First-principles data

HSE06@PBE run on Ca2AuN (Fm-3m), at 2.5 GPa finished: calculated E_g^dir = 1.167 eV
PET-MAD-S 1.6 (machine-learned potential) run on YInGa2N4 (Pmmm), at 10 GPa finished: mean atomic volume = 11 Å³ per atom
MACE-MPA-0 (machine-learned potential) run on rhombohedral HfMg2GeO6 (R3) finished: mean atomic volume = 11 Å³ per atom
r²SCAN+D3(BJ) run on trigonal CuCl2 (P-3m1) finished: D(E) averaged from about 0.2 eV below to about 0.2 eV above E_F = 1.194 states/eV per atom, mean Fermi velocity ⟨v_F⟩ = 1.235 10⁵ m/s, spin polarization near the Fermi level = -100 %, maximum local spin moment = 0.561 μB, relative energy E_rel (reference: P4/mmm structure) = -233.0 meV atom⁻¹ [lab value: CuCl2 (monoclinic layered, C2/m): ordered moment = 0.5 μB (for Cu, 2 K, neutron powder diffraction)]